Calculated properties

With DFT-HSE06, we obtain for NaSnSbTe3 (P3m1) an atomic volume of 31.9 Å³/atom.
With DFT-r2SCAN, we obtain for SmInS3 (Pnma) an atomic volume of 21.1 Å³/atom.
With r2SCANh, we obtain for strontium pyroborate (P21/c) an atomic volume of 13.6 Å³/atom. Measurements on Sr2B2O5 (P21/c) find a volume of 13.56 Å³/atom (diffraction).
Calculations on K3Hg4F12 (Im-3) with r2SCAN+rVV10 yield an atomic volume of 17.7 Å³/atom.